Task: estimate the r2SCAN+rVV10 result for monoclinic tungsten tin telluride (WSnTe₄) in Cm.
Answer: mean atomic volume 27 Å³ per atom

Q: What does PET-OMAD-S+D3(BJ) (machine-learned potential) give for monoclinic lithium yttrium bromide (LiYBr₄) in P2/m (uniaxial strain ∥ [010]: -1%)?
A: The mean atomic volume is 27 Å³ per atom.

Task: estimate the r2SCAN+rVV10+SOC result for orthorhombic C₄H₆N₂S₂Sn in Pmmn.
Answer: mean atomic volume 13 Å³ per atom
Experiment gives it a volume of 13.92 Å³/atom (174 K, diffraction).

Q: What does HSE06 give for La4Ni3PtO10 in P-1?
A: The mean atomic volume is 13 Å³ per atom.

Q: What does PBEsol give for monoclinic ordered Hf₂.₅Ti₁.₅Ta₃ in Pm?
A: The mean atomic volume is 19 Å³ per atom.

Task: estimate the r2SCAN result for B2 barium sulfide (under 1.5 GPa pressure).
Answer: mean atomic volume 27 Å³ per atom
As measured, BaS (Fm-3m) at ambient pressure has a volume of 32.58 Å³/atom (diffraction).

Q: What does PBEsol give for rhombohedral HgBe₃S₃Te in R3m?
A: The mean atomic volume is 18 Å³ per atom.

Q: What does PBEsol give for cubic Mo-Co-Al compound MoCo₂Al in Fm3̄m?
A: The mean atomic volume is 12 Å³ per atom.